PBE+D3(BJ) gives Al8Te3Se3S2 (No. 6) an average volume per atom of 25.9 A^3/atom.
DFT (PBEsol) predicts that Ti3MoSi3Ge (Pm) (+2% biaxial strain in the (001) plane) has an average volume per atom of 14.9 A^3/atom.
PET-MAD-S 1.6 (machine-learned potential) predicts that GeSi5 (No. 156) (2 GPa) has an average volume per atom of 20.1 A^3/atom.
PET-MAD-S 1.6 (machine-learned potential) predicts that Mg2PbSiP4 (No. 82) (10 GPa) has an average volume per atom of 20.9 A^3/atom.
PBE+U gives Mg2V3FeO8 (No. 12) an average volume per atom of 11.2 A^3/atom.
r2SCAN meta-GGA gives B11 TiAg an average volume per atom of 16.9 A^3/atom. Experiment gives TiAg (P4/mmm) a volume of 17.17 Å³/atom (diffraction).
r2SCAN meta-GGA gives tetrataenite (NiFe) (15 GPa) an average volume per atom of 10.5 A^3/atom. Experiment gives NiFe (P4/mmm) at ambient pressure a volume of 11.49 Å³/atom (diffraction).
PET-OMAD-S (machine-learned potential) predicts that SiC (No. 45) has an average volume per atom of 9.9 A^3/atom. When SiC (R3m) is measured, the volume is 10.36 Å³/atom (diffraction).
rev-vdW-DF2 predicts that PtTe (No. 166) ((0001) plane strained biaxially by +1.5%) has an average volume per atom of 23.4 A^3/atom. Experiment gives unstrained PtTe (R-3m) a volume of 22.65 Å³/atom (diffraction).
PBEsol+D3 gives HgZn4Se4Te (No. 44) ((001) plane strained biaxially by -1.2%) an average volume per atom of 24.3 A^3/atom.
MACE-MPA-0 (machine-learned potential) gives LiCrAsCl (No. 156) an average volume per atom of 18.3 A^3/atom.
DFT (PBEsol) predicts that Ba2La2MnO6 (I4/mmm) (-1.5% uniaxial strain along [110]) has an average volume per atom of 16.4 A^3/atom.
DFT (PBEsol) gives V2O3 (No. 166) an average volume per atom of 18.1 A^3/atom. When V2O3 (R-3c) is measured, the volume is 9.86 Å³/atom (diffraction).
PBE+D3(BJ) gives Hf4Se5Te3 (Cm) (Cm order with 46% unlike pairs) an average volume per atom of 26.2 A^3/atom.
MACE-MPA-0 (machine-learned potential) gives CdHgZn2S4 (No. 156) (6 GPa) an average volume per atom of 21.4 A^3/atom.
MACE-MPA-0 (machine-learned potential) gives CsRbHfF6 (No. 156) an average volume per atom of 19.9 A^3/atom.
SevenNet-0 (machine-learned potential) predicts that TaSbO5 (No. 107) (6 GPa) has an average volume per atom of 17.8 A^3/atom.
MACE-MPA-0+D3(BJ) (machine-learned potential) gives MgZn5O6 (No. 146) ((10-10) plane strained biaxially by +1.5%) an average volume per atom of 12.3 A^3/atom.
PET-OMat-S (machine-learned potential) predicts that Ga4PAs2Sb (No. 6) has an average volume per atom of 24.6 A^3/atom.
DFT (PBEsol) gives W2NbCrN4 (No. 156) ((0001) plane strained biaxially by +2%) an average volume per atom of 9.9 A^3/atom.
CHGNet 0.3.0 (machine-learned potential) gives BaSnO3 (No. 87) an average volume per atom of 17.9 A^3/atom. In experiments on BaSnO3 (Pm-3m), the volume is 13.87 Å³/atom (diffraction).
DFT (PBEsol) gives GaPO4 (No. 82) an average volume per atom of 14.9 A^3/atom. When GaPO4 (P3121) is measured, the volume is 12.60 Å³/atom (173 K, diffraction).
rVV10 predicts that MgGe2SiO5 (No. 156) (0.5 GPa) has an average volume per atom of 13.2 A^3/atom.
MACE-MPA-0 (machine-learned potential) gives A15 Mo3Ga (Pm-3n) (+0.75% biaxial strain in the (001) plane) an average volume per atom of 15.5 A^3/atom. Experimentally, unstrained Mo3Ga (Pm-3n) has a volume of 15.06 Å³/atom (30 K, diffraction).